Calculated properties

| compound | space group | system | functional | remark | result | expt. |
|---|---|---|---|---|---|---|
| monoclinic HfPdSe4 | P2/m | (100) in-plane biaxial strain of -1.5% | rev-vdW-DF2 | - | lattice constant a 5.991 Å; lattice constant b 3.697 Å; lattice constant c 6.075 Å; density 7.418 g/cm³; mean distance to the nearest neighbour 2.584 Å; shortest distance from Pd to its first shell of neighbours 2.547 Å | - |
| monoclinic ordered Sn0.5Ge0.5Sb2Te4 | P2/m | - | HSE06@PBE | doubtful: the step to a band edge, which was taken from another method's bands, may not hold here | calculated band gap 0.42 eV | - |
| rhombohedral ordered AlAs0.5Sb0.5 | R3m | (10-10) biaxial strain, ε∥ = +2.4%, ε⊥ = 0 | LDA | - | calculated band gap 0.31 eV | - |
| orthorhombic Rh2NiCu2 | Immm | - | SevenNet-0 (machine-learned potential) | - | volume 12.8 Å³ per atom | - |
| hexagonal PdSe2 | P6_3/mmc | under an applied pressure of 3 GPa | revPBE | - | density of states within about 0.2 eV of the Fermi level 0.562 states/eV per atom | - |
| orthorhombic ZnSiN2 | Pna21 | +0.5% biaxial strain in the (001) plane | r2SCAN | - | longest distance from Si to its first shell of neighbours 1.756 Å; strain normal to the (001) plane -0.220 % | - |
| rhombohedral ordered Hg0.2Cd0.4Zn0.4S | R3m | - | PBEsol | - | volume 22.9 Å³ per atom | - |
| tetragonal CsCuVN2 | P-4m2 | - | PBEsol | - | density of states within about 0.2 eV of the Fermi level 0.485 states/eV per atom; spin polarisation near the Fermi level 0.64 % | - |
| Cu3Au-type VIr3 | - | constrained to the TaIr3 lattice | PBEsol | - | density of states within about 0.2 eV of the Fermi level 0.609 states/eV per atom; mean Fermi velocity 4.378 10⁵ m/s; shear modulus (Hill average) 188.3 GPa; Young's modulus (Hill average) 451.1 GPa; elastic constant C11 441.2 GPa; elastic constant C12 152.8 GPa | - |
| PbSnCl4 | - | two-dimensional structure, uniaxial strain of +4% parallel to the shortest primitive vector | PBE | - | electron affinity 4.40 eV | - |
| trigonal CoAgCu | P3m1 | - | PBE | doubtful: it includes the strain energy of another functional's geometry | formation energy 0.30 eV per atom | - |
| Pt3Ag | Cmmm | -1% uniaxial strain along [001] | PBEsol | - | calculated band gap 0.00 eV | - |
| AlB4N5 | R3m | - | GFN1-xTB (tight binding) | - | volume 6.9 Å³ per atom | - |
| trigonal Ga2AlPAs2 | P3m1 | -2.4% [0001] uniaxial strain | PBE | - | energy relative to the unstrained cell 5.406 meV/atom; uniaxial stress, positive in tension -3.183 GPa | - |
| trigonal YGaAl2N4 | P3m1 | -1% [0001] uniaxial strain | PET-OMat-S+D3(BJ) (machine-learned potential) | - | volume 12.4 Å³ per atom | - |
| trigonal ordered MnSe0.5Te0.5 | P3m1 | constrained to the Zn2SeTe lattice | rev-vdW-DF2 | - | mean Fermi velocity 1.701 10⁵ m/s; largest spin moment on one atom 4.231 μB | - |
| rhombohedral ordered Al0.5Ga1.5O3 | R3 | - | PBE+D3 | - | volume 9.6 Å³ per atom | - |
| tetragonal CaLiBi | P4/nmm | - | r2SCAN | - | volume 26.5 Å³ per atom | - |
| aktashite (Cu6Hg3As4S12) | - | - | MACE-MPA-0+D3(BJ) (machine-learned potential) | without LO-TO splitting | highest zone-center phonon frequency 355 cm⁻¹ | - |
| monoclinic PtPdSe4 | P2_1/c | (001) in-plane biaxial strain of +2% | rev-vdW-DF2 | - | longest distance from Se to its first shell of neighbours 2.510 Å; strain normal to the (001) plane -7.096 % | - |
| hexagonal CaY6Ag | P-6m2 | - | PET-OMAD-S (machine-learned potential) | - | volume 29.2 Å³ per atom | - |
| orthorhombic ZrAg5Sn2 | Pmm2 | - | LDA | - | density of states within about 0.2 eV of the Fermi level 0.458 states/eV per atom | - |
| rhombohedral Au2O3Br | R-3m | - | PBEsol | doubtful | density of states within about 0.4 eV of the Fermi level 0.812 states/eV per atom | - |
| cubic Ba2SnTiO6 | Fm-3m | under an applied pressure of 3 GPa | PBEsol+SOC | - | volume 13.0 Å³ per atom | - |
| rhombohedral PbGeO3 | R32 | - | MACE-MPA-0+D3(BJ) (machine-learned potential) | without LO-TO splitting | highest zone-center phonon frequency 649 cm⁻¹ | - |
| monoclinic ordered Cd0.8Zn0.2Te | Cm | (001) in-plane biaxial strain of -1.5% | PBEsol | - | volume 32.1 Å³ per atom | - |
| tetragonal ordered W0.5Mo0.5O3 | P4cc | (110) biaxial strain, ε∥ = +2%, ε⊥ = 0 | PET-OMat-S (machine-learned potential) | doubtful | energy relative to the unstrained cell 8.807 meV/atom; mean in-plane stress, positive in tension 4.977 GPa | - |
| Ge4SSe3 | Pm | +1% biaxial strain in the (001) plane | LDA | - | volume 21.4 Å³ per atom | - |
| monoclinic Ge2Bi2Te5 | Cm | - | PBE | doubtful: it includes the strain energy of another functional's geometry | formation energy -0.10 eV per atom | Ge2Bi2Te5 (P-3m1): formation enthalpy -210 kJ/mol (powder, 298 K, EMF of concentration cells) |
| orthorhombic HfSiO4 | Fmmm | (100) biaxial strain, ε∥ = +2.4%, ε⊥ = 0 | PBEsol | - | mean electron effective mass 0.83 electron masses | - |
| monoclinic HfTaTiSi6 | P2 | - | PBE+rVV10L | - | calculated band gap 0.00 eV | - |
| orthorhombic Ag3NbSe4 | Ima2 | - | PBEsol | - | density of states within about 0.4 eV of the Fermi level 0.322 states/eV per atom; energy relative to the P-43m order 195.6 meV/atom | - |